First-principles data

1. 1T-NbSe2 in P-3m1, -3% biaxial strain in the (0001) plane: PBE+D3(BJ) a 3.324 Å, c lattice constant 6.212 Å, density ρ 7.008 g cm⁻³, mean nearest-neighbour distance 2.580 Å, shortest Nb–neighbor distance in the first coordination shell 2.580 Å, d_max from Nb to its first coordination shell 2.580 Å; vs expt.: unstrained NbSe2 (2H, P63/mmc): density 6.3 g/cm³; unstrained NbSe2 (CdI2 type, P-3m1): a = 3.53, c = 6.29 Å (listed with 1050 C)
2. LiBiBr4 in No. 166: PBE+D3(BJ) cell volume per atom 27.4 Å³ per atom
3. Cs2GeCl6 in No. 225, under biaxial strain of -2.25% in the (001) plane: GGA-PBEsol cell volume per atom 28.8 Å³ per atom; vs expt.: unstrained Cs2GeCl6 (Fm-3m): volume 29.56 Å³/atom (diffraction)
4. BiTaO4 in No. 65: TPSS (remark: doubtful: it includes the strain energy of another functional's geometry) E_f -2.10 eV atom⁻¹
5. ScTaO4 in No. 14: GGA-PBE cell volume per atom 12.0 Å³ per atom
6. SiC in No. 156: rev-vdW-DF2 cell volume per atom 11.1 Å³ per atom; vs expt.: SiC (R3m): volume 10.33 Å³/atom (diffraction)
7. Rb2WCl6 in No. 225, at 1 GPa: GGA-PBE a 9.958 Å, density ρ 3.817 g cm⁻³, mean nearest-neighbour distance 2.634 Å, shortest Cl–neighbor distance in the first coordination shell 2.381 Å, d_max from Cl to its first coordination shell 2.381 Å, relative change in volume ΔV/V_0 -6.945 %; vs expt.: Rb2WCl6 (Fm-3m) at ambient pressure: a = 9.957 Å (293 K, diffraction)
8. CsCl-type RbI in Pm-3m, -2% biaxial strain in the (001) plane: r²SCAN (remark: without LO-TO splitting) top zone-centre optical mode 70 cm-1; vs expt.: RbI (Fm-3m): highest zone-centre phonon 76 cm⁻¹ (film, far-infrared transmission)
9. AlGaAs2 in P3m1, on the lattice of AlGaP2: GGA-PBEsol hole effective mass m_h* harmonically averaged over directions 0.238 mₑ
10. In2GaAlAs4 in No. 6, under biaxial strain of +3% in the (100) plane: LAK calculated E_g 0.51 eV
11. Ba2CaWO6 in No. 87: GGA-PBE a 5.970 Å, c lattice constant 8.529 Å, density ρ 6.496 g cm⁻³, mean nearest-neighbour distance 2.154 Å; vs expt.: a = 5.937, c = 8.402 Å (diffraction)
12. AlCu in No. 2: GGA-PBE D(E) averaged from about 0.2 eV below to about 0.2 eV above E_F 0.218 states/eV per atom
13. CuMnSb in No. 119, -1.5% [100] uniaxial strain: PET-OMat-S (machine-learned potential) strain energy 0.980 meV per atom, uniaxial stress (+ tensile, − compressive) -1.105 GPa
14. TaMo3Se8 in P-6m2: LDA (remark: doubtful) D(E) averaged from about 0.4 eV below to about 0.4 eV above E_F 0.203 states/eV per atom
15. SrGeTi2O6 in No. 99: MACE-MPA-0 (machine-learned potential) (remark: doubtful: it relaxed to a cell whose proportions differ from the given one's by over 8%) c44 30.43 GPa, ν_H 0.263, longitudinal acoustic velocity (polycrystalline average) 5.388 km/s, shear sound speed (polycrystalline) 3.056 km/s, Debye temperature from elastic constants 418.7 K
16. ScBCO, sheet: HSE (remark: doubtful) ionization potential (IP) 4.92 eV